Computed values

chalcopyrite-type ZnSiP<sub>2</sub>, silicon-site lead (Pb<sub>Si</sub>), 25% Pb substitution by hybrid DFT (HSE06) -> calculated widest gap near the Fermi level 1.506 eV, calculated gap between filled and empty levels 1.506 eV; vs lab value: undoped ZnSiP2 (I-42d): band gap 2.07 eV (experimental pseudodirect gap quoted from Landolt-Börnstein)
CsCaP (P4/nmm), neutral native phosphorus interstitial (P<sub>i</sub>), 48-atom simulation cell by DD-r2SCANH (remark: doubtful) -> calculated widest gap near the Fermi level 1.360 eV
AuO (P2<sub>1</sub>/c), oxygen-site sulfur (S<sub>O</sub>), on 1 of 16 sublattice sites by hybrid DFT (HSE06) -> calculated widest gap near the Fermi level 0.976 eV, calculated gap between filled and empty levels 0.976 eV
wolframite-type NiMoO<sub>4</sub>, molybdenum-site calcium (Ca<sub>Mo</sub>), 25% Ca substitution by B1WC (remark: not the ground state) -> calculated widest gap near the Fermi level 1.419 eV, calculated gap between filled and empty levels 1.419 eV, net spin moment of the cell 4 μB, largest spin moment on one atom 0.936 μB; vs lab value: undoped NiMoO4 (P2/c): band gap 1.7 eV (polycrystal, 295 K, optical reflectance edge)
LiO<sub>2</sub> (P2<sub>1</sub>/c) by DD-RSH-CAM -> calculated widest gap near the Fermi level 3.762 eV, calculated gap between filled and empty levels 3.762 eV
HgCoC<sub>4</sub>N<sub>4</sub>Se<sub>4</sub> (I-4) by hybrid DFT (HSE06) (remark: doubtful: it relaxed to a cell whose proportions differ from the given one's by over 8%) -> calculated widest gap near the Fermi level 3.213 eV, calculated gap between filled and empty levels 3.213 eV, largest spin moment on one atom 2.603 μB
Ba<sub>3</sub>Si<sub>6</sub>N<sub>2</sub>O<sub>12</sub> (P-3), nitrogen-site arsenic (As<sub>N</sub>), on 1 of 4 sublattice sites by PBE0 -> calculated widest gap near the Fermi level 5.605 eV, calculated gap between filled and empty levels 5.605 eV; vs lab value: undoped Ba3Si6N2O12 (P-3): optical gap 5.25 eV (powder, Tauc plot with exponent 1/2, diffuse reflectance)
Ba<sub>2</sub>AuO<sub>2</sub>Cl (R-3m) by hybrid DFT (HSE06) -> calculated widest gap near the Fermi level 3.635 eV, calculated gap between filled and empty levels 3.635 eV